- Ba3CaMn4O12 (space group P-3m1): DFT-PBE (remark: not the ground state) hole mass (harmonic mean over directions) 2.403 m_e, largest spin moment on one atom 2.679 μB
- BaEu2Te7Zr2 (space group Cccm): PBE+U formation energy -1.4 eV per atom
- GeSb2Se2Te2, sheet, +2.25% uniaxial strain along a shortest lattice vector, other dimensions held: DFT-PBEsol (remark: doubtful: the k-points may have missed a band edge, or a crossing of bands) electron affinity 5.2 eV
- rock-salt InN (space group Fm-3m): GFN1-xTB (tight binding) (remark: without LO-TO splitting) highest zone-center phonon 256 cm⁻¹; vs expt.: InN (F-43m): highest zone-centre phonon = 457 cm⁻¹ (film, Raman scattering)
- AlB2GaN4 (space group P-6m2): PBE+D3(BJ) (remark: without LO-TO splitting) highest zone-center phonon 1171 cm⁻¹
- Co2Fe2Pt (space group I4mm): DFT (LDA) (remark: doubtful) density of states within about 0.2 eV of the Fermi level 0.935 states/eV per atom, spin polarisation near the Fermi level -16.85 %
- Cr2Ga6Ta3 (space group Pmmn): DFT-PBE lattice constant a 5.194 Å, lattice constant b 8.513 Å, lattice constant c 7.635 Å
- BST50 (space group I4mm), biaxial ε_∥ = +1.2%, (001) plane: GLLB-SC (remark: doubtful) hole mass (harmonic mean over directions) 1.497 m_e